Calculated properties

FeTlO3 [R-3] / HSE06 (remark: not the ground state) / net moment: 0.59 μB/atom
NbSnS4 [C2/m], two-dimensional crystal, layer number N = 1 / rev-vdW-DF2 / cleavage energy: 0.36 J/m2
scheelite calcium wolframate, Bi dopant on a Ca site, 1 of 8 replaced / PBEsol / net spin moment of the cell: 1 μB / largest spin moment on one atom: 0.137 μB
Pb2O3 (dilead trioxide), (001)-cut slab, with a thickness of about 9 Å / HISS / calculated band gap: 1.90 eV
Ca2PtAu [Fm-3m], neutral interstitial N, 32-atom supercell, referenced to the pure elements / LDA (remark: doubtful: it includes the strain energy of another functional's geometry) / defect formation energy: -0.97 eV
TaSnSe2 [P-6m2], Sb substituting for Sn, 1 in 9 / PBEsol / density of states within about 0.4 eV of the Fermi level: 0.359 states/eV per atom
Ca2Fe2Ge2N [C2/m], (010) surface, 5.9 Å thick / r²SCAN+rVV10 / density of states within about 0.2 eV of the Fermi level: 0.365 states/eV per atom / spin polarisation near the Fermi level: 40.48 % / largest spin moment on one atom: 2.617 μB
Hf2Zr2O [P4/mmm], neutral missing Hf atom (14-fold site), 40-atom supercell, referenced to the pure elements / r2SCAN (remark: doubtful) / defect formation energy: 2.55 eV
Ca3N2 [P-3m1], (11-20) surface, 11.5 Å film / r²SCAN+rVV10 / ionization energy: 2.98 eV
Ge8S3Se4Te [Pm] / DD-PBE0+SOC / calculated widest gap near the Fermi level: 1.146 eV / calculated gap between filled and empty levels: 1.146 eV
Y4Pd3Cu [Pmm2], neutral missing Y atom (next to 2 Cu and 5 Pd), 32-atom supercell, referenced to the pure elements / r2SCAN (remark: doubtful) / defect formation energy: 3.13 eV
InAlN2 [R3m], neutral missing N atom (next to 4 In), simulation box of 32 atoms / r2SCAN / mean outward shift of the defect site's first shell of neighbours: -0.089 Å / largest shift of a host atom: 0.126 Å
ScIrAl2 [Cmcm] / PBEsol / volume: 17.0 Å³/atom
MnOF2 [P21/c] / SevenNet-0 (machine-learned potential) / volume: 14.3 Å³/atom
L12 CoPt3, (111) surface, 6.6 Å thick / r2SCAN (remark: doubtful) / surface energy: 1.79 J/m2
Y3IrRhPtZn3 [P3], Co dopant on a Rh site, 1 of 6 replaced / HSE06 / substitution energy: 2.48 eV
Ir3InAl2 [P4/mmm], (110) surface, 8.4 Å thick / PBEsol / work function: 4.99 eV
Sc3IrGa5 [P-62m] / PBEsol / bulk modulus: 111 GPa
TiV [P4/nmm] / HSE06 / density of states within about 0.4 eV of the Fermi level: 0.938 states/eV per atom
Al5As4Sb [Imm2], neutral Li interstitial, 30-atom cell / HSE06 / calculated widest gap near the Fermi level: 1.362 eV / calculated gap between filled and empty levels: 0.000 eV
BaPt2Zn4, (100)-cut slab, ~8 Å thick, indexed on the ordered crystal's axes, outermost Zn replaced by Cd / PBEsol / density of states within about 0.2 eV of the Fermi level: 0.355 states/eV per atom
LiAgAl2Sn2Se8 [Imm2] / Hartree-Fock / onset of strong absorption (10 per μm): 6.563 eV / reflectance at 589 nm: 13.16 % / refractive index at 589 nm: 2.139 / extinction coefficient at 589 nm: 0.000 / refractive index at 193 nm: 2.716 / extinction coefficient at 193 nm: 0.009
La12Ag2AuZn6Al3 [C2/m] / PBEsol / density of states within about 0.4 eV of the Fermi level: 0.903 states/eV per atom / energy of mixing from La4AgZn2Al and La4AuZn2Al in the C2/m structure: -0.815 meV/atom
CaZn2Sb2 [P-3m1], (10-11) surface, 10.2 Å film / PBEsol / calculated smallest direct gap: 0.655 eV; vs lab value: bulk CaZn2Sb2 (P-3m1): band gap 0.26 eV (polycrystal, thermal gap from the Seebeck maximum)